Al4C2Ge (R3m) by rev-vdW-DF2 => mean atomic volume 14.5 Å^3/atom
Hg3SeTe2 (P3m1) by PBE+D3(BJ) => computed band-gap energy 0.00 eV
ZnSnP2 (Pmn21) by SevenNet-0+D3(BJ) (machine-learned potential) => mean atomic volume 22.5 Å^3/atom
TiW (Cmmm) by PBEsol => frequency of the lowest Γ-point optical mode (negative values denote imaginary frequencies) 153.8 cm-1
strontium hafnate (SrHfO3) (Imma), -0.5% uniaxial strain parallel to [100] by AM05 => mean atomic volume 13.5 Å^3/atom
CuO (Fm-3m) by PET-MAD-S 1.6 (machine-learned potential) => mean atomic volume 9.1 Å^3/atom; vs experiment: CuO (C2/c): volume = 10.13 Å³/atom (diffraction)
Mn2SeTe (P-6m2), ε_biax = +1.6% in the (0001) plane, all other strains zero by rev-vdW-DF2 => largest local spin magnetic moment μ_spin 3.995 μ_B
HgZn3S4 (Pm) by PET-OMAD-S (machine-learned potential) => frequency of the lowest Γ-point optical mode (negative values denote imaginary frequencies) 31.76 cm-1
SbTiNbO6 (P-1), biaxially strained by -1% in the (001) plane by r²SCAN => a 4.800 angstrom, lattice parameter b 5.456 angstrom, cell parameter along the c axis 8.686 angstrom, crystal density 5.449 g/cm3, average nearest-neighbour interatomic distance 1.903 angstrom, smallest first-neighbour distance of titanium 1.797 angstrom
LiErSe2 (R-3m) by PBE (remark: doubtful) => density of states N(E) averaged over approximately EF ± 0.2 eV 0.803 states/eV per atom, spin polarization near the Fermi level -69.77 %
PdNiGeSi (P4mm), biaxially strained by -0.8% in the (100) plane by PET-OMat-S (machine-learned potential) => E_strained − E_unstrained 0.534 meV atom⁻¹, mean in-plane normal stress in the tension-positive convention -0.835 GPa
Ti6ZnSn (P-6m2), biaxially strained by -1% in the (11-20) plane by PET-OMAD-S (machine-learned potential) => E_strained − E_unstrained 1.657 meV atom⁻¹, mean in-plane normal stress in the tension-positive convention -0.994 GPa
In4Se3S (P3m1) by PBEsol+D3(BJ) => electron effective mass 0.07 m0
NiAuCu2Sn4 (P3m1) by PBE => stiffness matrix element C33 151.5 GPa, stiffness matrix element C44 55.20 GPa, νH 0.328, isotropic aggregate VP 3.875 km s⁻¹, S-wave velocity of the polycrystalline material 1.959 km s⁻¹, elastic-constant Debye temperature TD 241.8 K
In2GaAl2P5 (Cm) by PBE => mean atomic volume 22.9 Å^3/atom
B2 CuZr, biaxially strained by -1% in the (111) plane by r²SCAN => mean magnitude of the group velocity on the Fermi surface 2.974 10⁵ m/s